DFT results

HSEsol gives SnGe8Si3 (Pmm2) an electron effective mass of 0.27 m_e.
DFT-PBEsol predicts that Nb3In (Cmcm) has a volume of 18.2 Å³/atom. When Nb3In (Pm-3n) is measured, the volume is 18.64 Å³/atom (diffraction).